Calculated properties

Crystal	Symmetry	Case	observed	Method	Result
monoclinic lanthanum niobate	-	-	optical gap = 4.35 eV (from a fit that allows for excitons, at an unstated temperature, by diffuse reflectance, on a powder), density = 5.906 g/cm³ (monoclinic, powder, X-ray density, XRD unit cell)	PBE0	calculated least direct gap 6.27 eV; density 5.88 g/cm³; energy above competing phases -85 meV/atom
Na2TeO4	Pbcn	-	-	DD-r2SCANH with spin-orbit coupling	calculated band gap 5.89 eV
CaLaGe3	Cmcm	-	-	r2SCAN meta-GGA	formation energy -0.72 eV per atom
Hg2CdTe3	Cc	-	-	r2SCAN+rVV10	formation energy -0.28 eV per atom
diamond-cubic germanium	-	-	density = 5.35 g/cm³ (diamond cubic, given as specific gravity), cohesive energy = 3.85 eV per atom (diamond, 0 K)	r2SCAN meta-GGA	density 5.28 g/cm³; cohesive energy 3.88 eV/atom
orthorhombic Er₂ZnS₄(2 0 1) slab	Pnma	-	-	r2SCAN+rVV10	surface energy 0.90 J/m²
Pb27Ti2IrO33	P1	-	-	r2SCAN+rVV10	density 9.47 g/cm³; energy above competing phases 64 meV/atom; cohesive energy 4.51 eV/atom
trigonal BaAg₂S₂	P3̄m1	-	-	r2SCAN meta-GGA	formation energy -1.05 eV per atom
triclinic Ca₂₃Ge₄AsO₃₂	P1	-	-	HSE06 hybrid DFT	density 3.57 g/cm³; energy above competing phases 122 meV/atom
orthorhombic La₂Ga₃Sn₃	Pmmm	-	-	r2SCAN meta-GGA	shear modulus 30 GPa; Young's modulus 76 GPa
triclinic Ba₄Au₇GaF₃₂	P1	-	-	r2SCAN meta-GGA	formation energy -2.23 eV per atom
monoclinic Ti₅VC₄	C2/m	-	-	r2SCAN meta-GGA	density 4.80 g/cm³; energy above competing phases 108 meV/atom; cohesive energy 6.61 eV/atom; states at Fermi level 0.66 per eV per atom
Pd3As	Pnma	interstitial H	-	r2SCAN meta-GGA	binding energy of one added H atom -0.23 eV; volume that one added H atom takes up 3.8 Å³; change of the cell's net moment with one H atom added 0.00 μB
tetragonal Tl₂CdSnS₄	I4̄2m	-	-	HSE06 hybrid DFT	calculated least direct gap 1.45 eV; calculated band gap with spin-orbit coupling 1.22 eV
cubic FeZn	Pm3̄m	spin polarization neglected	-	r2SCAN meta-GGA	volume 11.5 Å³ per atom
Tb2Co2In	Cmmm	(010) surface	-	RPBE	adsorption energy of H by RPBE -0.58 eV